formula & symmetry & case & functional & cell volume per atom [Å³ per atom] & experimental value \\
\hline
In4NPAs2 & Amm2 & - & GGA-PBEsol & 24 & - \\
TaNb & Fd-3m & - & PET-OMat-S (machine-learned potential) & 18 & - \\
Rb3RhH6 & Fm-3m & -1.6% uniaxial strain along [110] & WC & 16 & - \\
K2BaW2O8 & R-3m & - & HISS & 18 & - \\
CoI3 & R-3 & at a pressure of 1.5 GPa & rVV10 & 30 & - \\
Zn2SeS & Cm & - & PBEsol+D3 & 21 & - \\
GaAlP2 & R3m & at a pressure of 4.5 GPa & GGA-PBEsol & 19 & - \\
Sc3Al3P2O6 & C2/m & - & MACE-MPA-0 (machine-learned potential) & 13 & - \\
CuPN2 & I-42d & - & BLYP & 10 & - \\
zircon-type scandium vanadate & I41/amd & - & r²SCAN & 12 & volume = 11.79 Å³/atom (296 K, diffraction) \\
LiCaSb & P4/nmm & - & r²SCAN & 25 & - \\
CuCo5 & P-62m & - & PET-OMat-S (machine-learned potential) & 11 & - \\